Computed values

Compound  Symmetry  Case  lab value  Functional  Remark  Result
chalcopyrite SnCdAs₂  -  +3% uniaxial strain along [110], other dimensions held  unstrained SnCdAs2 (I-42d): band gap 0.26 eV  HSE  -  calculated Eg (direct) 0.190 eV; ΔE vs. the undeformed cell 7.204 meV per atom; σ_uniaxial (tensile > 0) 2.551 GPa
RuO2  P42/mnm  +1.5% uniaxial strain along [100]  unstrained RuO2 (rutile, P42/mnm): band gap 0 eV (metallic, no gap)  optB86b-vdW  -  calculated bandgap 0.00 eV
AgCu5  Cmmm  -  -  PET-OMat-S (machine-learned potential)  -  lowest ω_opt(Γ) (< 0 if imaginary) 111.4 cm^-1
GeSb₂Te₄  R3m, rhombohedral  +3% uniaxial strain along [11-20]  -  rVV10  -  ΔE vs. the undeformed cell 4.476 meV per atom; σ_uniaxial (tensile > 0) 1.362 GPa
Ga₂TeS  P6₃mc, hexagonal  at 2 GPa  -  PET-OMat-S+D3(BJ) (machine-learned potential)  without LO-TO splitting  ω_max(Γ) 313 cm^-1
InYS₂  R-3m, rhombohedral  -  -  SevenNet-l3i5 (machine-learned potential)  without LO-TO splitting  ω_max(Γ) 234 cm^-1
YSF  Pnma, orthorhombic  -3% biaxial strain in the (001) plane, other dimensions held  -  LDA  -  calculated bandgap 2.82 eV
FeBiB₂O₆  R-3, rhombohedral  -  -  HSE  not the ground state  ρ_calc 5.870 g/cc; mean nearest-neighbor separation 1.540 Å; a 4.858 Å; c 15.88 Å; average distance from the Bi site to its 6 nearest neighbors 2.389 Å
InYSe₃  P2₁/m, monoclinic  -  -  WC  -  hole conductivity effective mass (directional harmonic mean) 0.399 mₑ
NbYO₄  P2/c, monoclinic  -  NbYO4 (monoclinic fergusonite, C2/c): band gap 4.55 eV (powder, UV-vis diffuse reflectance)  HSE  -  calculated bandgap 4.97 eV
c-BAs  -  +3% uniaxial strain along [001]  -  GGA-PBEsol  -  ΔE vs. the undeformed cell 9.350 meV per atom; σ_uniaxial (tensile > 0) 7.437 GPa
AlScMgO₄  R3m, rhombohedral  -  -  r²SCAN  -  ρ_calc 3.531 g/cc; mean nearest-neighbor separation 1.926 Å; a 3.244 Å; c 24.81 Å; average distance from the Sc site to its 6 nearest neighbors 2.136 Å